Benchmark for trirutile Ta2VO6

### Lattice constant c
| source | value | notes |
|---|---|---|
| PBE+U | 9.242 Å | calculated |
| PBE | 9.111 Å | calculated |
| lab | 9.129 Å | diffraction |

### Lattice constant a
| source | value | notes |
|---|---|---|
| PBE | 4.815 Å | calculated |
| PBE+U | 4.839 Å | calculated |
| lab | 4.758 Å | trirutile |
| lab | 4.667 Å | diffraction |

### Volume
| source | value | notes |
|---|---|---|
| r²SCAN+U | 11.61 Å³/atom | calculated |
| r²SCANh | 11.51 Å³/atom | calculated |
| PET-OMat-S (machine-learned potential) | 12.03 Å³/atom | calculated |
| r²SCAN+U+rVV10 | 11.52 Å³/atom | calculated |
| HSE06 | 11.57 Å³/atom | calculated |
| PBE | 11.69 Å³/atom | calculated |
| PBEsol | 11.29 Å³/atom | calculated |
| r²SCAN+rVV10 | 11.44 Å³/atom | calculated |
| r²SCAN | 11.52 Å³/atom | calculated |
| PBE0 | 11.58 Å³/atom | calculated |
| HSEsol | 11.31 Å³/atom | calculated |
| PBE+U | 12.02 Å³/atom | calculated |
| lab | 11.05 Å³/atom | diffraction |